DFT-PBEsol gives NaRb2 in P-3m1 a ρ of 1.596 g/cc, a mean NN distance of 4.290 Å, an a-axis length of 7.217 Å, a cell parameter along the c axis of 8.947 Å, an average distance between Rb and its 8 nearest neighbours of 4.502 Å and an average distance between Na and its 8 nearest neighbours of 4.418 Å.

DFT-PBEsol predicts that RuRhAgCu in F-43m has a ρ of 11.24 g/cc, a mean NN distance of 2.621 Å, an a-axis length of 6.053 Å and a mean distance between the copper site and the 8 closest atoms of 2.621 Å.

DFT-r2SCAN predicts that SnPt2Hf in Fm-3m has a ρ of 15.86 g/cc, a mean NN distance of 2.859 Å, an a-axis length of 6.602 Å and a mean distance between the platinum site and the 8 closest atoms of 2.859 Å.

Measurements on ZrC (Fm-3m) find a density of 6.6 g/cm³ (cubic, 293 K) and a = 4.698 Å (B1 (NaCl), MC_x). DFT-PBEsol predicts that rocksalt ZrC has a ρ of 6.736 g/cc, a mean NN distance of 2.335 Å, an a-axis length of 4.669 Å and a mean distance between the zirconium site and the 6 closest atoms of 2.335 Å.

As measured, unstrained ZnS (β, F-43m) has a density of 4.09 g/cm³ (300 K). DFT-PBEsol predicts that cubic ZnS (-1% uniaxial deformation along [110]) has a ρ of 4.239 g/cc, a mean NN distance of 2.313 Å, a minimum first-shell distance around S of 2.313 Å and a distance from sulfur to the furthest atom in its first coordination sphere of 2.316 Å.

As measured, NaF (Fm-3m) has a density of 2.78 g/cm³ (villiaumite) and a = 4.62 Å (298 K). DFT-PBEsol predicts that rock-salt NaF in Fm-3m has a ρ of 2.782 g/cc, a mean NN distance of 2.323 Å, an a-axis length of 4.646 Å and a mean distance between the sodium site and the 6 closest atoms of 2.323 Å.

DFT-PBEsol gives BInN2 in I-42d a ρ of 6.673 g/cc, a mean NN distance of 1.748 Å, an a-axis length of 4.493 Å, a cell parameter along the c axis of 7.575 Å and a mean distance between the boron site and the 4 closest atoms of 1.609 Å.

In experiments on TaP (I41md), the density is 11.1 g/cm³. DFT-r2SCAN gives TaP in P63/mmc a ρ of 11.06 g/cc and a mean distance between the tantalum site and the 6 closest atoms of 2.528 Å.